Q: What does DFT (r2SCAN) give for ZrAcO<sub>2</sub>N (#33)?
A: The mean atomic volume is 14.8 Å³ per atom.

Q: What does DFT (r2SCAN) give for monoclinic SnCu<sub>2</sub>S<sub>3</sub>?
A: The mean atomic volume is 20.0 Å³ per atom.
Experiment gives it a volume of 20.11 Å³/atom (diffraction).

Q: What does r2SCAN+rVV10 give for NaBi4S7 (P-3m1)?
A: The mean atomic volume is 25.1 Å³ per atom.

Task: estimate the DFT (r2SCAN) result for BaLaCuS3 (Pnma).
Answer: mean atomic volume 23.8 Å³ per atom

Q: What does r2SCANh give for Ca2ZnMn2(CN2)5 (C2/m)?
A: The mean atomic volume is 12.4 Å³ per atom.

Q: What does hybrid DFT (HSE06) give for KBiO2 (C2/c)?
A: The mean atomic volume is 19.7 Å³ per atom.
When it is measured, the volume is 18.92 Å³/atom (diffraction).

Task: estimate the r2SCAN+U result for VAlO<sub>4</sub> (#2).
Answer: mean atomic volume 11.8 Å³ per atom

Task: estimate the DFT (r2SCAN) result for RhRbGe (#129).
Answer: mean atomic volume 33.0 Å³ per atom